First-principles data

Ti3O5(OH)2 [C2/m]
functional: BEEF-vdW
volume per atom: 12.3 Å³ per atom
measured: volume = 11.31 Å³/atom (300 K, diffraction)

rock-salt indium monotelluride
functional: BLYP
TO phonon frequency at Γ: 51.6 1/cm

orthorhombic dinickel silicide
functional: vdW-DF3-opt2
unit-cell edge length a: 4.998 angstrom
cell length b: 3.716 angstrom
c-axis lattice parameter: 7.029 angstrom
measured: a = 5.009 Å (powder, X-ray diffraction, on the paper's own axes)

rock-salt RbI [Fm-3m]
functional: DFT (r2SCAN)
unit-cell edge length a: 7.404 angstrom
measured: a = 7.329 Å (diffraction)

Ta4AlC3 [P63/mmc]
functional: r²SCAN+rVV10
ΔH_f: -0.61 eV/atom

C-type lanthana
functional: optB88-vdW
volume per atom: 18.4 Å³ per atom
measured: volume = 18.62 Å³/atom (diffraction)

B1 ytterbium monotelluride
functional: RPBE
ΔH_f: -1.49 eV/atom

C14 Cr2Ti [P6_3/mmc]
functional: BLYP
B_0: 183 GPa
measured: bulk modulus = 159 GPa (C14)

nickel orthotellurate (Ni3TeO6) [R3]
functional: vdW-DF3-opt2
unit-cell edge length a: 5.111 angstrom
c-axis lattice parameter: 13.803 angstrom
measured: a = 5.103, c = 13.755 Å (diffraction)

Ba2O15P5Rb [Pc]
functional: DFT (PBE)
volume per atom: 15.9 Å³ per atom
measured: volume = 14.94 Å³/atom (173 K, diffraction)

CrB-type NiPr
functional: MS2
volume per atom: 21.3 Å³ per atom
measured: volume = 22.06 Å³/atom (diffraction)

HfRh3 [Pm-3m]
functional: BEEF-vdW
net magnetization: 0.00 μB per atom